1. AlGa3N3As in P3m1, no. 156: PBE V/N 14 Å^3/atom
2. AlGaNP in P3m1, no. 156: MACE-MPA-0 (machine-learned potential) V/N 15 Å^3/atom
3. Pb3Ag in Pm-3m, no. 221: MACE-MPA-0 (machine-learned potential) V/N 28 Å^3/atom
4. SbSe3 in P4/mmm, +3.6% shear strain between [001] and [100]: PBEsol+D3+SOC (remark: doubtful) avg. Fermi velocity vF 10.35 10⁵ m/s
5. BiSb (bismuth antimonide) in Fm-3m, no. 225: PBE+D3 avg. Fermi velocity vF 6.783 10⁵ m/s
6. Mg2AsI in R3m, no. 160: PET-OMat-S (machine-learned potential) formation energy from the elements -0.6 eV per atom
7. TaMoSe4 in P-6m2: LAK (remark: doubtful: it includes the strain energy of another functional's geometry) formation energy from the elements -0.7 eV per atom
8. BN (boron nitride), two-dimensional (2D) nanosheet, biaxially strained in plane by +1.6%: PW91 CBM depth below vacuum 1.4 eV
9. CuCoNb in Imma, no. 74: r2SCAN largest Nb–ligand distance in the first coordination shell 2.977 Å
10. hexagonal magnesium diboride, +4.5% uniaxial deformation along [1-100]: PET-OMAD-S (machine-learned potential) softest optical mode frequency at q = 0 (negative if unstable) 312.9 cm⁻¹
11. Nb4HfN5 in I4/m, no. 87, under +1.5% shear between [001] and [100]: PET-OMAD-S (machine-learned potential) E(ε) − E(0) 0.701 meV/atom, shear stress component 1.352 GPa
12. AuLi3 in Fm-3m, no. 225: PBEsol electronic DOS in a window of about ±0.2 eV centered on the Fermi energy 0.330 states/eV per atom, avg. Fermi velocity vF 7.254 10⁵ m/s, GH 10.59 GPa, Hill-averaged Young's modulus 29.03 GPa, second-order elastic constant C11 39.27 GPa, second-order elastic constant C12 36.13 GPa
13. BiZnBa2Sb in Ima2, no. 46, (100) plane strained biaxially by -1.2%: PBE V/N 37 Å^3/atom
14. zincblende indium mononitride: WC V/N 16 Å^3/atom; vs measured: InN (P63mc): volume = 15.39 Å³/atom (diffraction)
15. zincblende indium monophosphide in F-43m, no. 216: GW (G0W0 from PBE) computed minimum direct band gap 1.281 eV; vs measured: band gap = 1.35 eV (300 K)
16. Sn2ZrS3Se3, two-dimensional (2D) nanosheet, keeping the TiSn2S3Se3 lattice: PBEsol (remark: doubtful: the gap is so narrow that the bands may be inverted) effective mass of electrons 0.37 m_0
17. GaAlBaO3Cl2 in P-62c, no. 190: SevenNet-0 (machine-learned potential) bulk modulus 43 GPa
18. Co6MoNb in P-6m2, no. 187, at a pressure of 2.5 GPa: LDA computed VBM–CBM gap 0.0 eV
19. monoclinic indium digermanate, -1.5% uniaxial deformation along [001]: HSE06@PBE computed VBM–CBM gap 3.8 eV; vs measured: unstrained In2Ge2O7 (C2/m): band gap = 4.43 eV
20. tetradymite-type Sb2SeTe2 in R-3m, no. 166, (0001) plane strained biaxially by -0.8%: vdW-DF-C09 softest optical mode frequency at q = 0 (negative if unstable) 52.33 cm⁻¹
21. Sn2Sc2O7 in Fd-3m, no. 227: r2SCAN computed minimum direct band gap 3.481 eV
22. O'3-NaNiO2 in C2/m, -2.4% biaxial strain in the (001) plane: SevenNet-l3i5 (machine-learned potential) V/N 10 Å^3/atom; vs measured: unstrained NaNiO2 (C2/m): volume = 9.98 Å³/atom (diffraction)
23. vacancy-ordered double perovskite dicesium tin hexaiodide, +2% [111] uniaxial strain, lateral dimensions fixed: HSE06@PBE computed VBM–CBM gap 1.0 eV
24. Al2ScLaO6 in P-3m1, no. 164: MACE-MPA-0+D3(BJ) (machine-learned potential) softest optical mode frequency at q = 0 (negative if unstable) 107.2 cm⁻¹